First-principles data

When a neutral zinc monovacancy in Zn2AuCaGe in I4mm, no. 107 (25-atom cell, μ_i = μ_i(pure element)) is calculated with PET-MAD-S 1.6 (machine-learned potential), the ΔE_f is 1.20 eV.
When the (100) surface of theta-Al2O3 in C2/m (11.5 Å film) is calculated with DFT (LDA) (remark: doubtful: it includes the strain energy of another functional's geometry), the surface formation energy is 0.95 J/m^2. As measured, Al2O3 (phase not stated) has a mean surface energy of 0.905 J/m² (face).
When the (110) surface of Ru3CoNiAl5 in P4mm (8.3 Å film) is calculated with DFT-PBEsol, the WF is 4.83 eV.
We ran DFT-PBEsol on niobium substituting for copper in L12 Cu3Au in Pm-3m, no. 221 (1 out of 24) and found that its DOS within ~0.4 eV of E_F is 0.400 states/eV per atom.
We ran BLYP+D3(BJ) on a (1 1 1)-oriented Cs2PoI6 surface in Fm-3m, no. 225 (13.5 Å thick film) and found that its surface formation energy is 0.25 J/m^2.
We ran DFT-HSE06 on ordered Hg0.6Zn0.4Te in Imm2, no. 44 and found that its theoretical E_g is 0.66 eV.
When GaAlPdPtZr2 in Amm2, no. 38 is calculated with DFT-PBEsol, the volume per atom is 16.7 A^3/atom.
When a (0 0 1)-oriented Ag2RaSiSe4 surface in I222, no. 23 (8.4 Å thick film) is calculated with DFT-r2SCAN, the mean nearest-neighbour (NN) spacing is 2.503 angstrom, the separation of the film's two opposite outermost atomic planes is 6.936 angstrom and the shortest interatomic distance is 2.276 angstrom.
When a (1 0 0)-oriented ZnCd4SeTe4 surface in I-4m2, no. 119 (9.0 Å thick film) is calculated with optPBE-vdW, the E_vac − E_VBM is 5.45 eV.
We ran DFT-PBEsol on a neutral tin monovacancy in Bi5Sn2Sr4 in P-1, no. 2 (33-atom cell, μ_i = μ_i(pure element)) and found that its ΔE_f is 0.60 eV.
We ran DFT-HSE06 on a (0 0 1)-oriented Pd4Ti3 surface in I4/mmm, no. 139 (10.2 Å thick film) and found that its DOS within ~0.2 eV of E_F is 0.712 states/eV per atom.
When Heusler AlCo2Nb in Fm-3m, no. 225 is calculated with TM, the DOS within ~0.4 eV of E_F is 0.285 states/eV per atom, the spin polarisation of the electronic states near the Fermi level is 90.10 % and the largest atomic spin magnetic moment is 1.067 μ_B. In the lab, it shows an ordered moment of 0.67 μB (for Co).
When Rh6CaBaGe4 in P6/mmm, no. 191 is calculated with DFT-HSE06, the volume per atom is 17.6 A^3/atom.
We ran DFT (LDA) on TeAsCl in P63mc, no. 186 and found that its m_e* is 0.20 m_0.
When tin substituting for gallium in GaZn3Ca in I4mm, no. 107 (1 out of 5) is calculated with PET-MAD-S 1.6 (machine-learned potential), the ΔE_sub is 0.13 eV.
We ran PET-OMat-S (machine-learned potential) on palladium substituting for cobalt in AlNiCoTi in F-43m, no. 216 (1 out of 8) and found that its ΔE_sub is -0.19 eV.
We ran r²SCAN+SOC on neutral antisite hafnium on the silver sublattice in AgRh2Hf in P4/mmm, no. 123 (32-site supercell) (remark: doubtful) and found that its DOS within ~0.4 eV of E_F is 0.437 states/eV per atom.
We ran MACE-MPA-0 (machine-learned potential) on CoRu7 in P-6m2, no. 187 and found that its Hill-averaged shear modulus G_H is 192.1 GPa, its VRH-averaged elastic modulus E is 480.7 GPa, its elastic stiffness coefficient c11 is 619.6 GPa, its elastic stiffness coefficient c12 is 186.0 GPa, its elastic stiffness coefficient c13 is 176.6 GPa and its elastic stiffness coefficient c33 is 579.3 GPa.
When Zn2HgMg2Te5 in Imm2, no. 44 is calculated with DFT-r2SCAN, the volume per atom is 31.9 A^3/atom.
When a (0 1 0)-oriented ordered PbS0.25Se0.75 surface in C2/m, no. 12 (10.7 Å thick film) is calculated with SCAN, the theoretical smallest direct gap is 0.555 eV.
When lead substituting for silicon in thortveitite-type Sc2Si2O7 (1 out of 6) is calculated with WC (remark: doubtful: it includes the strain energy of another functional's geometry), the ΔE_sub is 7.29 eV.
When antimony substituting for selenium (site 5 of 6) in W3TaS2Se6 in Pm, no. 6 (1 out of 12) is calculated with DFT (LDA) (remark: doubtful: it includes the strain energy of another functional's geometry), the ΔE_sub is 2.05 eV.
When a (10-10)-oriented Sn3NiRu2Sc3 surface in P-62m, no. 189 (19.2 Å thick film) is calculated with DFT-r2SCAN, the mean nearest-neighbour (NN) spacing is 2.690 angstrom, the separation of the film's two opposite outermost atomic planes is 17.66 angstrom and the shortest interatomic distance is 2.605 angstrom.
When a (11-20)-oriented ZrHf2SiC4 surface in P3m1, no. 156 (7.0 Å thick film) is calculated with HSE12s, the electron affinity χ is 2.43 eV.